Calculated properties

With HISS, we obtain for Sc2Mn3Sn in C2/m a magnetic moment per atom of 1.9 μB/atom.

Calculations on SrCu3O4 in Cmmm (-0.5% uniaxial strain along [010]) with PBEsol yield a magnetic moment per atom of 0.0 μB/atom.

In experiments on unstrained GdTaO4 (C2/c), the saturation moment per atom is 1.147 μB (powder, saturating magnetisation at 2 K and 9 T). Calculations on M'-type gadolinium tantalate (biaxially strained by -1% in the (001) plane) with HSE06 yield a magnetic moment per atom of 1.2 μB/atom.

With PBEsol+SOC, we obtain for Co4HfGa3 in Im-3m a magnetic moment per atom of 0.1 μB/atom.

With LDA, we obtain for Fe2Al3 in I4/mmm a magnetic moment per atom of 0.0 μB/atom.

With rev-vdW-DF2, we obtain for Ba3Ti2S6 in I4/mmm a magnetic moment per atom of 0.0 μB/atom.

With r²SCAN+rVV10, we obtain for KLu2FeO6 in R-3 a magnetic moment per atom of 0.3 μB/atom.

Calculations on Co2NiZnN in P4/mmm with r²SCAN+rVV10 yield a magnetic moment per atom of 0.6 μB/atom.

Calculations on YFe2GeSi in I4mm with rMS-RPBEl yield a magnetic moment per atom of 0.4 μB/atom.

With HSE06, we obtain for LiCrSe2 in R3m a magnetic moment per atom of 0.8 μB/atom.

Calculations on Fe2Co3Sn in P-3m1 (on the lattice of Fe2Co3Ge) with TM yield a magnetic moment per atom of 1.7 μB/atom.

Calculations on IrPdO4 in Cmmm (biaxially strained by +0.75% in the (001) plane) with AM05 yield a magnetic moment per atom of 0.0 μB/atom.